Formula & Space group & Case & Theory & Volume [Å³/atom] & experiment \\
\hline
BaCu2PI & I4mm & - & PET-OMat-S+D3(BJ) (machine-learned potential) & 23.4 & - \\
B2 NiGa & Pm-3m & - & GGA-PBEsol & 12.0 & volume 12.02 Å³/atom (diffraction) \\
Cd2HgS2Se & P3m1 & - & GGA-PBE & 27.6 & - \\
HfCoNiSi6 & P3m1 & at 2.5 GPa & GGA-PBE & 14.5 & - \\
Cd2HgCl6 & Immm & - & LDA & 23.7 & - \\
ZrTiCo2As2 & P-4m2 & - & r²SCAN & 15.4 & - \\
platinum & Fm-3m & - & r²SCAN & 15.3 & volume 15.08 Å³/atom (diffraction) \\
PtPd2CoSi4 & Pm & - & SevenNet-l3i5 (machine-learned potential) & 14.3 & - \\